{"formula": "tetragonal Cu4Si", "sg": "I4/m", "case": "+2.25% uniaxial strain along [001], other dimensions held", "xc": "r²SCAN", "remark": "without LO-TO splitting", "highest phonon wavenumber at q = 0 (without LO–TO splitting) [cm-1]": 271}
{"formula": "Cs2AlH5", "sg": "P4/mmm", "xc": "PET-OMAD-S (machine-learned potential)", "remark": "without LO-TO splitting", "highest phonon wavenumber at q = 0 (without LO–TO splitting) [cm-1]": 1469}
{"formula": "Ba4Ir2Pt2C3N", "sg": "Fmmm", "xc": "r²SCAN", "remark": "without LO-TO splitting", "highest phonon wavenumber at q = 0 (without LO–TO splitting) [cm-1]": 855}
{"formula": "rhombohedral ordered MgSe0.8Te0.2", "sg": "R3m", "xc": "PET-OMat-S (machine-learned potential)", "remark": "without LO-TO splitting", "highest phonon wavenumber at q = 0 (without LO–TO splitting) [cm-1]": 318}
{"formula": "AlCdPt2In2", "sg": "P-4m2", "xc": "PBEsol", "remark": "without LO-TO splitting", "highest phonon wavenumber at q = 0 (without LO–TO splitting) [cm-1]": 231}
{"formula": "PtS2", "sg": "P63mc", "xc": "r²SCAN+D3(BJ)", "remark": "without LO-TO splitting", "highest phonon wavenumber at q = 0 (without LO–TO splitting) [cm-1]": 348, "measured": "PtS2 (P-3m1): highest zone-centre phonon 343 cm⁻¹ (film, Raman)"}
{"formula": "tetragonal CsRbK2OI2", "sg": "I4mm", "xc": "r²SCAN+D3(BJ)", "remark": "without LO-TO splitting", "highest phonon wavenumber at q = 0 (without LO–TO splitting) [cm-1]": 271}
{"formula": "Sr2GeO4", "sg": "Ama2", "xc": "PBEsol", "remark": "without LO-TO splitting", "highest phonon wavenumber at q = 0 (without LO–TO splitting) [cm-1]": 723}
{"formula": "rhombohedral Ni2PtAg3Bi6", "sg": "R-3", "case": "+0.5% biaxial strain in the (0001) plane", "xc": "PET-OMAD-S (machine-learned potential)", "remark": "without LO-TO splitting", "highest phonon wavenumber at q = 0 (without LO–TO splitting) [cm-1]": 174}
{"formula": "orthorhombic TiRuAuPt", "sg": "Pmmm", "xc": "PBEsol", "remark": "without LO-TO splitting", "highest phonon wavenumber at q = 0 (without LO–TO splitting) [cm-1]": 218}
{"formula": "tetragonal ScGa2Al3", "sg": "P-4m2", "xc": "r²SCAN", "remark": "without LO-TO splitting", "highest phonon wavenumber at q = 0 (without LO–TO splitting) [cm-1]": 330}
{"formula": "tetragonal CrMn2Ni", "sg": "P4/mmm", "case": "+1.5% uniaxial strain along [100], other dimensions held", "xc": "PBEsol", "remark": "doubtful; without LO-TO splitting", "highest phonon wavenumber at q = 0 (without LO–TO splitting) [cm-1]": 291}